DFT results

| Compound | Space group | System | Method | Remark | Result | measured |
|---|---|---|---|---|---|---|
| Ag$_{3}$Br$_{4}$Cl$_{4}$Cu | C2/m, monoclinic | - | LDA | doubtful | formation energy from the elements -0.59 eV atom⁻¹ | - |
| Ba$_{2}$MnO$_{8}$ReSr | R3m, rhombohedral | - | PBEsol | - | density of states N(E) averaged over approximately E$_{F}$ ± 0.4 eV 0.433 states/eV per atom; spin polarization ratio near the Fermi energy 77.53 %; highest Gamma-point phonon wavenumber of the calculated cell 871.9 cm^-1; largest local spin magnetic moment μ$_{spin}$ 1.933 μB | - |
| CGe$_{3}$Si$_{2}$ | P3m1, trigonal | (10-10) biaxial strain, ε = +1% | HSE06 | - | density of states N(E) averaged over approximately E$_{F}$ ± 0.2 eV 0.040 states/eV per atom; total energy per atom referenced to zero strain 2.476 meV/atom; avg. in-plane stress (+ = tension) 2.176 GPa | - |
| Ti3Si4C7 | R3m | +1% biaxial strain in the (10-10) plane | DD-r2SCANH | - | computed direct gap E$_{g}$,dir 1.893 eV | - |
| Hf$_{2}$N$_{2}$Se | Immm, orthorhombic | - | mTASK | - | hole effective mass (harmonic mean over directions) 0.512 mₑ | - |
| MoSi2-type AlAu$_{2}$ | - | (110) biaxial strain, ε = +2% | PET-OMAD-S (machine-learned potential) | - | atomic volume 16.3 Å3/atom | - |
| Mo$_{3}$S$_{4}$Se$_{2}$ | P3m1, trigonal | - | r2SCAN | - | density of states N(E) averaged over approximately E$_{F}$ ± 0.2 eV 0.416 states/eV per atom | - |
| NaSr2LaSe4 | P2/m | - | r2SCAN | - | lowest Γ-point phonon frequency excluding acoustic modes (imaginary reported as negative) 64.18 cm^-1; ⟨ε$_{∞}$⟩ 5.104; n$_{∞}$ (orientational average) 2.259 | - |
| GaAlBP3 | P3m1 | +0.75% biaxial strain in the (0001) plane | r2SCAN | - | total energy per atom referenced to zero strain 1.274 meV/atom; avg. in-plane stress (+ = tension) 1.587 GPa | - |
| Sb$_{2}$Sc$_{3}$Se | Immm, orthorhombic | uniaxial strain ε = -1.2% along [100] | r2SCAN | - | lowest Γ-point phonon frequency excluding acoustic modes (imaginary reported as negative) 70.81 cm^-1 | - |
| NTi | P-6m2, hexagonal | - | r2SCAN | - | atomic volume 9.8 Å3/atom | NTi (Fm-3m): volume 9.49 Å³/atom (diffraction) |
| Mg2InAl3O8 | R-3m | - | PBEsol | - | formation energy from the elements -2.72 eV atom⁻¹ | - |
| CSi$_{7}$ | P-4m2, tetragonal | +1% (001) biaxial strain, out-of-plane dimension fixed | HSE06 | doubtful | computed band-gap energy 0.37 eV | - |
| N$_{2}$Nb$_{2}$TiV | Imm2, orthorhombic | - | PET-OMAD-S (machine-learned potential) | - | atomic volume 12.4 Å3/atom | - |
| Au2CuSbS4 | I-42m | - | PBEsol | without LO-TO splitting | top zone-centre optical mode 298 cm^-1 | - |
| Ga$_{2}$Ni$_{4}$ScY | P-6m2, hexagonal | - | AM05 | - | atomic volume 14.9 Å3/atom | - |